Computed values

We ran vdW-DF2 on the (010) face of In₂Ga₃As₃Sb₂ [Cm] (4.2 Å film) (remark: doubtful: it includes the strain energy of another functional's geometry) and found that its surface energy per unit area is 0.3 J/m2.
We ran r2SCAN+rVV10 on Zr₂O [P3̄m1] and found that its electronic DOS in a window of about ±0.2 eV centered on the Fermi energy is 0.291 states/eV per atom and its Fermi velocity averaged over the Fermi surface is 5.578 10⁵ m/s.
We ran DFT (r2SCAN) on Nb_{Zr} (8-fold site) in Zr₅Ge₄ [P6₃/mcm] (1 in 20) and found that its substitution energy E_sub is 0.4 eV.
When the (100) face of Ti₄TaN₄ [I4/m] (10.0 Å film) is calculated with hybrid DFT (HSE06), the WF is 2.8 eV.
We ran optB86b-vdW on Sn_{Al} in Cu₂GaAlSe₄ [I4̄2m] (1 in 5) (remark: doubtful: the moment doesn't fit the electron count, so bands are partly filled on this k-mesh) and found that its net spin magnetisation per cell is 0.629 μ_B and its largest local magnetic moment (spin contribution) is 0.085 μ_B.
We ran DFT (LDA) on the (100) surface of Zr3FeCu [C2/m] (7.8 Å film) and found that its WF is 3.2 eV.
We ran HSE03 on WCoNi₂ [I4/mmm] and found that its theoretical bandgap is 0.0 eV.
When As_{Ta} in rhombohedral double perovskite Ba₂BiTaO₆ (1 in 4) is calculated with HISS, the theoretical maximum bandgap in the neighbourhood of the Fermi energy is 2.183 eV and the theoretical energy gap between occupied and unoccupied states is 2.183 eV. When Ba2BiTaO6 (R-3) is measured, the band gap is 3.2 eV (film, 40 nm, optical absorption).